B1 carborundum; PBE+D3; volume: 8.2 Å³/atom; vs observed: SiC (24-layer polytype, R3m): volume = 10.37 Å³/atom (diffraction)
Pb1 S1 Se1 Zn1 [P4/mmm, tetragonal]; DFT (LDA); volume: 21.5 Å³/atom
beta-lutetium disilicate, +1% isotropic strain within the (001) plane; optB88-vdW; volume: 12.8 Å³/atom; vs observed: unstrained Lu2Si2O7 (C2/m): volume = 12.51 Å³/atom (293 K, diffraction)
Au1 Bi1 O2 [P4mm, tetragonal]; optB88-vdW; volume: 15.9 Å³/atom